Calculated properties

Mg,Ta-codoped polar orthorhombic ZrO2 (Pca2₁) with 3.12% Mg and 6.25% Ta on the cation sites (stress-free, one quasi-random Zr29Ta2MgO64 cell) was studied in LDA (remark: not checked against measurements), where its cell length a equals 5.203 angstrom, its unit-cell dimension along the b axis equals 5.000 angstrom and its c-axis lattice constant equals 5.020 angstrom.
YAu2 [I4/mmm] was studied in RPBE, where its cell length a equals 3.790 angstrom and its c lattice constant equals 9.155 angstrom. Measurements on it find a = 3.691, c = 8.959 Å (MoSi2 type).
wurtzite Al0.75Sc0.25N doped with 8.33% La on the cation sites ((0001) film at +2% biaxial strain, one quasi-random Al32Sc12La4N48 cell) was studied in PBEsol (remark: not checked against measurements), where its cell length a equals 3.363 angstrom and its c-axis lattice constant equals 4.955 angstrom.
Within LDA, wurtzite Al0.75Sc0.25N doped with 16.7% La on the cation sites ((0001) film at 0% biaxial strain, one quasi-random Al28Sc12La8N48 cell) (remark: not checked against measurements) is found to have a cell length a of 3.340 angstrom and a c-axis lattice constant of 5.134 angstrom.
Within r2SCAN, polar orthorhombic (Pca21) HfO2 with La on 3.12% of the cation sites, Al on 3.12% of the cation sites and compensating vacancies on 1.56% of the O sites (stress-free, one quasi-random Hf30LaAlO63 cell) (remark: not checked against measurements) is found to have a cell length a of 5.247 angstrom, a unit-cell dimension along the b axis of 5.021 angstrom and a c-axis lattice constant of 5.079 angstrom.
the RP-type layered perovskite Ca4Ti3O10 (stress-free, space group P21/c, the ideal Ruddlesden-Popper cell's axes a ≤ b) was studied in LDA (remark: this method missed its lab check; the Ruddlesden-Popper cell can't hold tilts that may lower it), where its a-axis length equals 3.782 angstrom, its length of lattice vector b equals 3.782 angstrom, its c lattice parameter equals 26.639 angstrom and its volume per formula unit equals 190.45 Å3.
layered hexagonal AlN co-doped with 25 cat% Mg and 12.5 cat% Ta, held flat (clamped to the wurtzite phase's (0001) plane at -1% biaxial strain, one quasi-random Al30Mg12Ta6N48 cell) was studied in PBEsol (remark: not checked against measurements), where its cell length a equals 3.194 angstrom and its c-axis lattice constant equals 4.508 angstrom.
Li2AuGe [F-43m] was studied in r2SCAN, where its cell length a equals 6.176 angstrom. In experiments on it, a = 6.17 Å (diffraction).
ZrO2:Ti (Pca2₁, Ti on 25% of cation sites) (stress-free, one quasi-random Zr24Ti8O64 cell) was studied in PBEsol (remark: not checked against measurements), where its cell length a equals 5.220 angstrom, its unit-cell dimension along the b axis equals 4.964 angstrom and its c-axis lattice constant equals 5.007 angstrom.
a zb-GaN supercell with Zn substituted at 18.8% of the cation positions and 6.25% of the N positions emptied to compensate (stress-free, one quasi-random Ga39Zn9N45 cell) was studied in LDA (remark: not checked against measurements), where its cell length a equals 4.498 angstrom.
Within LDA, polar orthorhombic ZrO2 (space group 29) with cation-site Mg at 3.12% and compensating O vacancies on 1.56% of the O sublattice ((111) film at -3% biaxial strain, one quasi-random Zr31MgO63 cell) (remark: not checked against measurements) is found to have a cell length a of 5.139 angstrom, a unit-cell dimension along the b axis of 4.974 angstrom and a c-axis lattice constant of 4.995 angstrom.
layered hexagonal (held flat) Al0.67Sc0.33N with Ga on 33.3% of the cation sites (stress-free, one quasi-random Sc16Al16Ga16N48 cell) was studied in r2SCAN+rVV10, where its cell length a equals 3.441 angstrom and its c-axis lattice constant equals 4.408 angstrom.